Crystal; Space group; System; Method; Remark; Highest zone-center phonon [cm-1]; expt.
TaZrC2; R-3m; -; DFT-PBE; without LO-TO splitting; 684; -
rock-salt yttrium monoselenide; -; (001)-plane biaxial strain: -3%; DFT-PBE; without LO-TO splitting; 238; -
niobium arsenide; I41md; uniaxially strained by +3.6% along [001], zero transverse strain; DFT-PBEsol; "doubtful: the k-mesh, or the interpolation on it, may be too coarse; without LO-TO splitting"; 261; unstrained NbAs (non-centrosymmetric body-centred tetragonal (NbAs type), I41md): highest zone-centre phonon 268.2 cm⁻¹ (single crystal, 300 K, polarized micro-Raman)
RuNiAl2; P4/mmm; -0.8% uniaxial strain along [001]; PET-OMat-S (machine-learned potential); without LO-TO splitting; 390; -
MgPb2SSe2; P-3m1; -; DFT (r2SCAN); without LO-TO splitting; 260; -
Au4InBi; R3; -; DFT (LDA); without LO-TO splitting; 216; -
Al4NAs2Sb; Pmm2; -; PET-OMAD-S (machine-learned potential); without LO-TO splitting; 444; -
tungsten disulfide; -; freestanding sheet, ε_biax = -1% in plane; Stillinger-Weber (force field); without LO-TO splitting; 486; -
MoSeTe; P63mc; -; DFT (LDA); without LO-TO splitting; 325; -
MgTe3; P-421m; -; DFT-PBEsol; without LO-TO splitting; 235; -
CdSnCl6; -; freestanding sheet; MACE-MPA-0 (machine-learned potential); without LO-TO splitting; 291; -
Sn3SSe2; P-3m1; -; vdW-DF-C09; without LO-TO splitting; 205; -
ordered Ta0.5Nb0.5P; Imm2; (010)-plane biaxial strain: -3%; DFT (r2SCAN); without LO-TO splitting; 419; -
BaPbP; P-6m2; -; DFT-PBE; without LO-TO splitting; 189; -
Lu2YN3; Immm; -; DFT-PBEsol; without LO-TO splitting; 515; -
RbCdSb; P4/nmm; (001)-plane biaxial strain: +1.2%; DFT-PBEsol; without LO-TO splitting; 137; -
Ta6ZrC7; Immm; -; PET-OMAD-S (machine-learned potential); without LO-TO splitting; 670; -
CsCaClI2; P4/mmm; -; MACE-MPA-0 (machine-learned potential); without LO-TO splitting; 230; -
wurtzite copper(I) chloride; P63mc; -; MACE-MPA-0+D3(BJ) (machine-learned potential); without LO-TO splitting; 266; CuCl (F-43m): highest zone-centre phonon 166 cm⁻¹ (4.2 K, inelastic neutron scattering)
FeAl; Pm-3m; +1.6% biaxial strain in the (001) plane, other dimensions held; DFT-PBE; without LO-TO splitting; 329; -
germanium dichloride; -; freestanding sheet; DFT-PBE; without LO-TO splitting; 254; -
ordered Hg0.5Zn0.5Te; P3m1; -; DFT-PBEsol; without LO-TO splitting; 172; -
AuGaSe2; C2/m; -; PET-MAD-S 1.6 (machine-learned potential); "doubtful: it relaxed to a cell whose proportions differ from the given one's by over 8%; without LO-TO splitting"; 206; -
palladium thiophosphate; P-3m1; [1-100] axis strained uniaxially by -3%; PBE+D3(BJ); without LO-TO splitting; 701; unstrained Pd3P2S8 (P-3m1): highest zone-centre phonon 720 cm⁻¹ (Raman)